Simulation summary

[DFT-PBE] Si6GeC5 in P31m, biaxially strained by +2% in the (0001) plane, cell otherwise fixed: computed band-gap energy = 1.40 eV
[DFT-PBEsol] Ba2MnVO6 in Pmm2, -1.5% equibiaxial strain in (001): magnetization M = 0.33 Bohr magnetons per atom
[DFT-PBEsol] Y2HfGeO7 in Cm, +1.6% strain along the [010] axis, no transverse cell relaxation: lowest optical-branch frequency at the BZ center (negative for an imaginary mode) = 100.5 cm⁻¹, average high-frequency dielectric constant = 3.616, polarization-averaged long-wavelength refractive index = 1.901
[WC] hcp Ru, biaxially strained by -3.6% in the (11-20) plane, cell otherwise fixed (remark: without LO-TO splitting): highest phonon wavenumber at q = 0 (without LO–TO splitting) = 341 cm⁻¹
[GW (G0W0 from PBE)] NaYGe2O6 in P4/mmm, at p = 16 GPa: computed direct band gap = 5.164 eV
[GFN1-xTB (tight binding)] ordered W0.5Mo0.5SSe, nanosheet, biaxial in-plane strain ε = +1.5% (remark: without LO-TO splitting): highest phonon wavenumber at q = 0 (without LO–TO splitting) = 389 cm⁻¹
[HSE06@PBE] akimotoite (MgSiO3) in R-3, biaxially strained by +3% in the (0001) plane, cell otherwise fixed: computed direct band gap = 7.196 eV; vs experimental value: unstrained MgSiO3 (enstatite, Pbca): band gap = 8.8 eV (300 K, normal-incidence specular reflectance)
[DFT-PBEsol] BaSr2Ti3O9 in P4/mmm, +1.6% equibiaxial strain in (001): energy relative to the unstrained structure = 6.713 meV/atom, ⟨σ∥⟩ (tension positive) = 5.612 GPa
[DFT (LDA)] Sb2S3, sheet, +2.4% uniaxial strain along a shortest lattice vector: valence band maximum below the vacuum level = 5.81 eV
[rev-vdW-DF2] BePbSTe in R3m: mean atomic volume = 23.2 A^3/atom
[MACE-MPA-0 (machine-learned potential)] Fe2CoPt3Ni2 in Pmm2: lowest optical-branch frequency at the BZ center (negative for an imaginary mode) = 87.84 cm⁻¹
[DFT-PBE] ordered LiTa0.5Nb0.5O3 in C2, +1.5% equibiaxial strain in (001): mean atomic volume = 13.0 A^3/atom
[PW91] δ-NbN: mean atomic volume = 10.8 A^3/atom; vs experimental value: volume = 10.52 Å³/atom (diffraction)
[DFT-PBE] AgNi2Al in P3m1, biaxially strained by -3.6% in the (10-10) plane, cell otherwise fixed: average DOS within approximately ±0.2 eV of the Fermi level = 0.869 states/eV per atom, average electron speed at the Fermi level = 2.714 10⁵ m/s, electron spin polarization in an energy window around EF = -19.66 %, maximum spin magnetic moment on a single atom = 0.171 Bohr magnetons, energy relative to the unstrained structure = 37.33 meV/atom, ⟨σ∥⟩ (tension positive) = -13.31 GPa
[PET-OMat-S+D3(BJ) (machine-learned potential)] Al2NP in R3m, uniaxially strained by -2.25% along [0001]: lowest optical-branch frequency at the BZ center (negative for an imaginary mode) = 144.6 cm⁻¹
[DFT-PBE] β-Co, ferromagnetic (111) sheets with alternating magnetization: average DOS within approximately ±0.4 eV of the Fermi level = 2.130 states/eV per atom, maximum spin magnetic moment on a single atom = 0.000 Bohr magnetons; vs experimental value: Co (cubic close-packed (fcc), nanocrystalline, Fm-3m): ordered moment = 1.8 μB (film, 21.6 nm, for Co, 300 K, SQUID magnetometry)
[DFT-PBEsol] pyrochlore Y2Mn2O7, -1.5% equibiaxial strain in (001) (remark: doubtful): hole eff. mass (directional harmonic avg.) = 1.874 m0
[DFT-PBEsol] NbWTe3S, sheet, on the lattice of NbWSe3S: average DOS within approximately ±0.2 eV of the Fermi level = 0.964 states/eV per atom
[HSE06@PBE] BN in P-6m2, uniaxially strained by -1% along [11-20]: computed direct band gap = 5.860 eV; vs experimental value: BN (hexagonal (layered), P63/mmc): smallest direct gap = 6.42 eV (film, 300 K, photocurrent excitation spectroscopy)
[DFT-PBE] ordered ZnHf0.5Zr0.5O3 in P4/mmm: formation energy = -1.91 eV/atom
[PBE+D3(BJ)] HfSSe in P21/m: mean atomic volume = 23.0 A^3/atom
[DFT-PBE] Nb6PtPd in P4/mmm, -1% equibiaxial strain in (110): mean atomic volume = 17.1 A^3/atom
[DFT-PBEsol] Zn3SSe2 in I-4m2, -1% uniaxial strain along [001]: lowest optical-branch frequency at the BZ center (negative for an imaginary mode) = 60.37 cm⁻¹
[DFT-PBE] Li2RhAl in F-43m, in the Li2RhGa lattice: average DOS within approximately ±0.2 eV of the Fermi level = 0.325 states/eV per atom, average electron speed at the Fermi level = 7.936 10⁵ m/s
[LAK] MoFeCdAl9 in P-6m2: computed band-gap energy = 0.00 eV
[PET-OMat-S (machine-learned potential)] VHf2NbO8 in Cmm2: lowest optical-branch frequency at the BZ center (negative for an imaginary mode) = 63.03 cm⁻¹
[DFT-PBE] HfWN2 in P-6: a = 5.253 Å, lattice parameter c = 5.856 Å, theoretical density = 13.89 g/cm3, nearest-neighbor distance averaged over all atoms = 2.101 Å, distance from tungsten to the closest atom in its first coordination shell = 2.017 Å, longest W bond length in the first coordination shell = 2.156 Å
[DFT-PBEsol] Mg5CdO6 in C2/m: computed band-gap energy = 2.86 eV
[SCAN] Ca2SnO4 in Pbam: computed band-gap energy = 3.38 eV; vs experimental value: band gap = 5.05 eV
[SCAN] cubic HfO2 in Fm-3m: mean atomic volume = 10.7 A^3/atom; vs experimental value: volume = 11.15 Å³/atom (diffraction)
[DFT-PBE] KLaSn2O6 in P4/mmm, +2% biaxial strain in the (110) plane, other dimensions held (remark: doubtful): hole eff. mass (directional harmonic avg.) = 2.116 m0
[rigid-ion Morse (force field)] Cu2ZnSnO4 in P-3m1, -0.8% equibiaxial strain in (0001): mean atomic volume = 13.0 A^3/atom